crystal  symmetry  case  functional  remark  result  observed
MgCuPI  P4/mmm  -  PBE  -  mean atomic volume 21.0 Å^3/atom  -
half-Heusler NiMnSb  -  +1.2% axial strain in the [001] direction  TPSS  -  calculated band gap 0.00 eV  unstrained NiMnSb (C1_b half-Heusler, F-43m): band gap = 0 eV (metallic, no gap)
ordered Ge$_{0.9}$Sn$_{0.1}$  Imm2  -  PBE+rVV10L  doubtful  N(E) within ~0.2 eV of E$_F$ 0.029 states/eV per atom  -
TiSiC$_2$  P3m1  ordered, space group P3m1, 38% unlike pairs  MACE-MPA-0 (machine-learned potential)  -  formation energy from the elements -0.11 eV/atom  -
HgZn$_2$SeTe$_2$  P3m1  biaxially strained by -2.4% in the (0001) plane  PET-OMat-S (machine-learned potential)  -  mean atomic volume 28.9 Å^3/atom  -
PdPb$_2$  I4/mcm  biaxially strained by +1.5% in the (001) plane  LDA  -  calculated band gap 0.00 eV  unstrained PdPb2 (I4/mcm): band gap = 0 eV (a metal, no gap)
chalcopyrite CuInSe$_2$  I$\bar{4}$2d  biaxially strained by -0.5% in the (110) plane  PBE  -  lattice strain perpendicular to the (110) planes 0.420 %  -
Co$_4$Pd$_3$Ni  Amm2  -  PET-OMat-S (machine-learned potential)  -  modulus of rigidity (Hill average) 72.28 GPa; polycrystalline Young's modulus (Hill) 190.7 GPa  -